DFT results

1. tin diselenide (SnSe<sub>2</sub>) [No. 227], (001) surface plane, d<sub>slab</sub> = 11.1 Å: HSE06@PBE computed VBM–CBM gap 0.89 eV; vs lab value: bulk SnSe2 (phase not stated): band gap = 1.0 eV (single crystal, indirect)
2. ordered Sn<sub>0.5</sub>Ge<sub>0.5</sub> (110) [No. 216], H-capped slab of thickness 6.5 Å: HSE06 E<sub>vac</sub> − E<sub>CBM</sub> 3.30 eV
3. Cs2NaCoF6 [R-3m]: PBEsol length of lattice vector a 6.215 Å, length of lattice vector c 30.14 Å, crystal density 4.562 g/cm3, mean NN distance 2.199 Å, average distance between Na and its 6 nearest neighbours 2.294 Å; vs lab value: a = 6.23, c = 30.32 Å (powder, X-ray diffraction)
4. monoclinic GaAlO<sub>3</sub> [No. 12], neutral V<sub>O</sub> (next to 1 Al and 3 Ga), calculated in a cell of 30 atoms: r2SCAN+D3(BJ) computed widest band gap in the vicinity of the Fermi level 3.226 eV, computed energy gap between occupied and unoccupied states 3.226 eV; vs lab value: GaAlO3 (alloy, R-3c): band gap = 6.45 eV (film, XPS energy-loss onset)
5. half-Heusler TiPtSn: PBEsol length of lattice vector a 6.154 Å; vs lab value: a = 6.16 Å (diffraction)
6. ZrSiC<sub>2</sub> [No. 156], Hf<sub>Zr</sub> (site 1 of 2), sublattice concentration 1/8: HSE06@PBE computed widest band gap in the vicinity of the Fermi level 1.426 eV, computed energy gap between occupied and unoccupied states 1.426 eV
7. orthorhombic SiSe2 [Ibam], neutral Se vacancy, 36-atom cell, Si-rich: MACE-MPA-0+D3(BJ) (machine-learned potential) energy of formation 1.89 eV
8. Cd2Zn3S5 [R3m], (11-20) surface, 7.8 Å film: PBEsol E<sub>vac</sub> − E<sub>CBM</sub> 3.98 eV